Simulation summary

[PBE+D3(BJ)] trigonal vanadium diiodide (VI₂) in P3̄m1, trigonal (remark: doubtful): me* = 0.83 mₑ
[DFT (r2SCAN)] rhombohedral Ti₃Nb₂N₅ in R3̄m, rhombohedral: density of electronic states g(E) within roughly 0.2 eV on either side of the Fermi level = 0.388 states/eV per atom
[DFT (PBEsol)] monoclinic Ti₃PtAl₄ in Pm, monoclinic, on the lattice of Ti3PtSi4: mean nearest-neighbour (NN) spacing = 2.493 Å, average distance from the Al site to its 9 nearest neighbors = 2.568 Å
[MACE-MPA-0 (machine-learned potential)] tetragonal Sc₂InGaN₄ in I4/mmm, tetragonal, +3% biaxial strain in the (001) plane: E_strain = 19.32 meV per atom, average in-plane stress (tensile positive) = 8.400 GPa
[DFT (PBE)] cubic nickel disilicide (NiSi₂) in Fm3̄m, cubic, at 16 GPa: cell length a = 5.292 Å, density = 5.148 g/cm³, mean nearest-neighbour (NN) spacing = 2.291 Å, minimum first-shell coordination distance d_min of Ni = 2.291 Å, largest Ni–ligand distance in the first coordination shell = 2.291 Å, change in cell volume = -8.479 %; vs measured: NiSi2 (C1, Fm-3m) at ambient pressure: a = 5.4 Å; NiSi2 (Fm-3m) at ambient pressure: density 4.83 g/cm³
[DFT (r2SCAN)] ZrN in P63/mmc, started as NiAs type: calculated VBM–CBM gap = 0.00 eV; vs measured: ZrN (Fm-3m): band gap 0 eV (a metal, no gap)
[DFT-LDA] trigonal Si₃C in P3̄m1, trigonal: calculated VBM–CBM gap = 0.00 eV
[DFT (PBE)] trigonal WMoN₂ in P3̄m1, trigonal, +1% uniaxial strain along [0001]: average strain perpendicular to the loading direction = -0.251 %
[rev-vdW-DF2] trigonal Pb₅C₃Ge₂ in P3m1, trigonal, at 4.5 GPa: change in cell volume = -7.072 %
[PBE+D3(BJ)] rhombohedral MoAsI in R3m, rhombohedral, +2% uniaxial strain along [1-100]: V/N = 21.5 Å³/atom
[DFT (PBEsol)] tetragonal BaMoS₄ in I4₁/a, tetragonal, -3% uniaxial strain along [001], other dimensions held: orientationally averaged effective hole mass (harmonic average) = 1.040 mₑ, E_strain = 4.724 meV per atom, uniaxial stress (tension positive) = -1.749 GPa
[DFT (r2SCAN)] tetragonal K₂NaCl₃ in I4/mmm, tetragonal, -3% biaxial strain in the (001) plane: orientationally averaged effective hole mass (harmonic average) = 1.824 mₑ